Simulation summary

| Compound | Space group | System | Method | Remark | Result | measured |
|---|---|---|---|---|---|---|
| TiAuZn4 | P6/mmm | - | SevenNet-0 (machine-learned potential) | without LO-TO splitting | highest-frequency Γ mode without LO–TO splitting 219 1/cm | - |
| PbGe3O8 | R-3 | - | r²SCAN | - | calculated Eg 0.9 eV | - |
| YNbSe4 | I41/a | - | r²SCAN | - | calculated smallest valence-to-conduction band gap at the same k-point 0.698 eV | - |
| Mo7Rh | P4/mmm | - | r²SCAN | - | formation energy 0.1 eV per atom | - |
| Ru2Si3 | P63/mmc | - | r²SCAN | - | V/N 15 Å3/atom | Ru2Si3 (P-4c2): volume 13.47 Å³/atom (diffraction) |
| Sr2ZnO2I2 | C2/m | - | PET-MAD-S 1.6 (machine-learned potential) | without LO-TO splitting | highest-frequency Γ mode without LO–TO splitting 654 1/cm | - |
| Ti3Mo2Pt | P4/mmm | pressurized to 4 GPa | GGA-PBEsol | - | lowest ω_opt(Γ) (< 0 if imaginary) 70.87 1/cm | - |
| B2NP | P-4m2 | pressurized to 2 GPa | TPSSh | - | calculated smallest valence-to-conduction band gap at the same k-point 1.095 eV | - |
| Ag2Al2SSe3 | C2 | +1.2% strain applied along the [100] axis | OFR2 | - | energy difference ΔE with respect to the unstrained lattice 0.419 meV/atom; σ_uniaxial (tensile > 0) 0.516 GPa | - |
| Sc3NbO | Pm-3m | - | SevenNet-0 (machine-learned potential) | - | V/N 18 Å3/atom | - |
| anticotunnite Li2O | - | ε_biax = +2.4% in the (001) plane | GGA-PBEsol | - | energy difference ΔE with respect to the unstrained lattice 4.671 meV/atom; mean biaxial stress (tension positive) 3.913 GPa | - |
| SrLaAg2Ga2 | P-3m1 | -1.2% uniaxial strain along [11-20] | r²SCAN | doubtful: the k-mesh, or the interpolation on it, may be too coarse | energy difference ΔE with respect to the unstrained lattice 0.219 meV/atom; σ_uniaxial (tensile > 0) -0.535 GPa | - |
| Ti2LiAl3 | Cmmm | using the Ti2ZnAl3 cell parameters | DFT-LDA | - | mean density of states in a window of roughly ±0.2 eV centred on EF 0.537 states/eV per atom | - |
| Sr2PbO4 | I4/mmm | - | SevenNet-l3i5 (machine-learned potential) | - | formation energy -2.0 eV per atom | Sr2PbO4 (Pbam): formation enthalpy -1565 kJ/mol (powder, 298.15 K, isoperibol solution calorimetry in 6M HCl) |
| 2H-SnS2 | - | ε_biax = -0.8% in the (10-10) plane | rVV10 | - | calculated Eg 0.9 eV | unstrained SnS2 (P-3m1): optical gap 2.29 eV (300 K, piezoreflectance) |
| Ag2AsS3 | Imm2 | ε_biax = -3% in the (100) plane | r²SCAN | - | mean biaxial stress (tension positive) -2.475 GPa | - |
| B5N3AsP | Amm2 | - | TPSS | doubtful: it includes the strain energy of another functional's geometry | formation energy -0.4 eV per atom | - |
| Mg2Cd4S3Se3 | P3m1 | - | GGA-PBEsol | without LO-TO splitting | highest-frequency Γ mode without LO–TO splitting 359 1/cm | - |
| rock-salt InAs | Fm-3m | -1.5% strain applied along the [110] axis | r²SCAN | - | lowest ω_opt(Γ) (< 0 if imaginary) 110.7 1/cm | - |
| Mo2Ru4AgAl | R-3m | -3.6% strain applied along the [0001] axis | PET-OMat-S (machine-learned potential) | - | V/N 14 Å3/atom | - |
| Hf3TiCN3 | Pmmm | - | r²SCAN | - | θD^el 592.9 K | - |
| Rb3ClI2 | P-3m1 | - | GGA-PBEsol | - | V/N 43 Å3/atom | - |
| Ba2CoAgC | P4/mmm | at 6 GPa | GGA-PBEsol | without LO-TO splitting | highest-frequency Γ mode without LO–TO splitting 768 1/cm | - |
| PbSiGe6 | I-4 | - | SevenNet-l3i5 (machine-learned potential) | - | G_VRH 22.84 GPa; Hill Young's modulus EH 60.44 GPa; highest Γ-point phonon frequency of the simulation cell 321.9 1/cm; energy of mixing ΔE_mix (reference states: PbGe3 and SiGe3, both in space group I-42d) 13.10 meV/atom; Poisson's ratio νH in the Hill approximation 0.323; isotropic aggregate VP 3.978 km s⁻¹ | - |